First-principles data

RbKLiRhH<sub>6</sub> in P3m1
functional: PBEsol
ΔE<sub>f</sub>: -0.4 eV per atom

PdNi<sub>2</sub>Al in P4/mmm, under uniaxial strain of -1.5% in the [001] direction, other dimensions fixed
functional: EAM (force field)
strain energy E<sub>s</sub>: 1.170 meV per atom
uniaxial stress (+ tensile, − compressive): -1.845 GPa

rock salt TiC in Fm-3m
functional: TM
calculated energy gap: 0.0 eV

CdMgZnTe<sub>3</sub> in Cc
functional: evGW0@r²SCAN
calculated energy gap: 2.6 eV

MgZnO2 in R-3m
functional: r2SCAN
density ρ: 5.315 g/cc
⟨d<sub>NN</sub>⟩: 2.107 angstrom
unit-cell parameter a: 3.001 angstrom
c: 14.63 angstrom
shortest interatomic distance involving Zn: 2.141 angstrom

MgTe in P4<sub>2</sub>/mnm, 1.5 GPa
functional: r2SCAN
mean high-frequency relative permittivity: 4.794
long-wavelength index of refraction (isotropic average): 2.190
extraordinary minus ordinary refractive index: 0.000

PbSiCSn in R3m
functional: MS2
D(E) averaged from about 0.2 eV below to about 0.2 eV above E<sub>F</sub>: 0.279 states/eV per atom
avg. Fermi velocity v<sub>F</sub>: 9.438 10⁵ m/s

TlAlPAs in Cm
functional: LDA
calculated energy gap: 0.2 eV

antifluorite K<sub>2</sub>S, under uniaxial strain of +3% in the [111] direction
functional: PBEsol
calculated smallest direct gap: 2.495 eV

RuIr<sub>2</sub>Cu in P4/mmm
functional: OFR2
D(E) averaged from about 0.2 eV below to about 0.2 eV above E<sub>F</sub>: 0.788 states/eV per atom
avg. Fermi velocity v<sub>F</sub>: 4.936 10⁵ m/s

MgScInSi in Pmmm
functional: HSE06
transverse elastic wave velocity in the polycrystal: 2.757 km/s
θ<sub>D</sub> from elastic constants: 339.9 K

YCu<sub>3</sub>Si<sub>2</sub> in Cmmm
functional: HSE06
D(E) averaged from about 0.2 eV below to about 0.2 eV above E<sub>F</sub>: 0.231 states/eV per atom

Li<sub>2</sub>HfF<sub>6</sub> in P-31m
functional: GW (G₀W₀@HSE06)
calculated smallest direct gap: 12.57 eV

ZnMoN2 in P63/mmc, -1.5% biaxial strain in the (10-10) plane
functional: r2SCAN
remark: without LO-TO splitting
maximum zone-center phonon frequency (no LO-TO splitting): 758 cm⁻¹

Ca<sub>2</sub>SbI in R-3m
functional: PBEsol
elastic stiffness constant C<sub>13</sub>: 17.21 GPa
elastic stiffness constant C<sub>33</sub>: 39.90 GPa
elastic stiffness constant C<sub>44</sub>: 15.86 GPa
VRH Poisson's ratio: 0.258
polycrystalline longitudinal elastic wave velocity v<sub>l</sub>: 3.474 km/s
transverse elastic wave velocity in the polycrystal: 1.985 km/s

Ti6CoCuRh4 in I4/mmm
functional: HSE06
D(E) averaged from about 0.4 eV below to about 0.4 eV above E<sub>F</sub>: 0.601 states/eV per atom
spin polarization around the Fermi energy: 23.82 %
maximum site-projected spin moment: 1.900 Bohr magnetons

BiGaO2S in P4mm
functional: SevenNet-l3i5 (machine-learned potential)
frequency of the lowest Γ-point optical mode (negative values denote imaginary frequencies): 102.8 cm⁻¹

SnWO<sub>5</sub> in Amm2
functional: r2SCAN
remark: doubtful: the gap is so narrow that the bands may be inverted
electron band mass: 0.29 mₑ

W<sub>3</sub>MoSe<sub>8</sub> in P-6m2, +2.4% biaxial (0001) strain at constant perpendicular cell length
functional: HSE06
calculated energy gap: 1.0 eV

Pd<sub>9</sub>AlIn<sub>2</sub> in Immm
functional: r2SCAN
remark: without LO-TO splitting
maximum zone-center phonon frequency (no LO-TO splitting): 247 cm⁻¹

WO<sub>3</sub> in Pbcm
functional: LDA
remark: doubtful: it includes the strain energy of another functional's geometry
ΔE<sub>f</sub>: -2.5 eV per atom
lab value: WO3 (P21/c): formation enthalpy -842.9 kJ/mol

Ti<sub>3</sub>RhPt<sub>2</sub> in P4/mmm
functional: PBEsol
V/N: 15 Å^3/atom

Ta<sub>2</sub>CO in P3m1
functional: MACE-MPA-0 (machine-learned potential)
ΔE<sub>f</sub>: -0.8 eV per atom

CaY<sub>2</sub>Au<sub>3</sub> in P4/mmm
functional: optB88-vdW
D(E) averaged from about 0.4 eV below to about 0.4 eV above E<sub>F</sub>: 0.627 states/eV per atom